Calculated properties

## Zn3CdMgTe5 (R3m)
DFT-PBEsol results
energy of formation: -0.46 eV/atom

## PtHf2S6 (P-3m1), P incorporated on the S sublattice (P_S) (site 3 of 3), 1 in 24
PET-OMat-S+D3(BJ) (machine-learned potential) results
substitution energy: 2.61 eV

## Ac2O3 (P-3m1), S incorporated on the O sublattice (S_O) (6-fold site), 1 in 27
DFT-PBEsol results
substitution energy: 2.19 eV

## CuIr2Sc3 (100) surface (Cmmm), 4.6 Å film
DFT-HSE06 results
density of states within about 0.2 eV of the Fermi level: 0.534 states/eV per atom

## Au5In2 (C2/c), (001) surface, 3.8 Å film
AM05 results
density of states within about 0.2 eV of the Fermi level: 0.248 states/eV per atom

## orthorhombic SiS2, Se incorporated on the Si sublattice (Se_Si), 1 in 12
DFT (LDA) results
remark: doubtful: it includes the strain energy of another functional's geometry
substitution energy: 3.55 eV

## CaAuInGa (C2/m), (100) surface, 10.4 Å film
DFT-r2SCAN results
remark: doubtful
density of states within about 0.2 eV of the Fermi level: 0.364 states/eV per atom

## Hf5ZrRu6 (Cmmm), (010) surface, 13.6 Å film
DFT-PBEsol results
density of states within about 0.2 eV of the Fermi level: 0.534 states/eV per atom

## Ni3Nb (Pmmn)
SevenNet-l3i5 (machine-learned potential) results
energy of formation: -0.31 eV/atom
experiment: formation enthalpy -130 kJ/mol (give or take 0.049, by calorimetry)

## BiNi2S (Pmma), isolated sheet, 2 layers
vdW-DF2 results
calculated band gap: 0.00 eV

## Rh3Ru (0001) surface (P6_3/mmc), 4.3 Å film
DFT-HSE06 results
work function: 5.25 eV

## InAu5Pd6 (Immm)
DFT-PBEsol results
energy of formation: -0.22 eV/atom

## InPd2 (C2/m), neutral B in an interstitial position (B_i), 36-atom cell, Pd-rich
r²SCAN+D3(BJ) results
remark: doubtful: it includes the strain energy of another functional's geometry
defect formation energy: 0.88 eV

## Cu2NiCo4 (11-20) surface (R-3m), 6.2 Å film
DFT-PBEsol results
net moment: 1.04 μB/atom

## Ga2IrSc (110) surface (Cmcm), 7.7 Å film
rev-vdW-DF2 results
work function: 3.75 eV

## Al9CuMoW (P312), Sn incorporated on the Al sublattice (Sn_Al) (site 4 of 4), 1 in 27
DFT-r2SCAN results
substitution energy: 1.05 eV